DFT-PBEsol gives CsH4PtRb (space group I-4m2, no. 119) a computed Eg^dir of 2.658 eV. PET-OMAD-S+D3(BJ) (machine-learned potential) gives Rh8Al5Ga3 (space group R3) a ΔHf of -0.82 eV/atom. r²SCAN+rVV10 gives Mn3Co2IrSi6 (space group C2/m) a computed band-gap energy of 0.00 eV. As measured, BaO (Fm-3m) has a shear modulus of 35.4 GPa, a C11 of 126.1 GPa (experimental value quoted from Madelung's handbook), a C12 of 50 GPa (experimental value quoted from Madelung's handbook) and a C44 of 34.4 GPa (cubic, single crystal, 298 K). optPBE-vdW gives rock-salt BaO a polycrystalline shear modulus in the Voigt-Reuss-Hill approximation of 36.71 GPa, a Young's modulus (Voigt–Reuss–Hill average) of 93.97 GPa, a C11 of 124.3 GPa, a C12 of 44.59 GPa and a C44 of 34.75 GPa.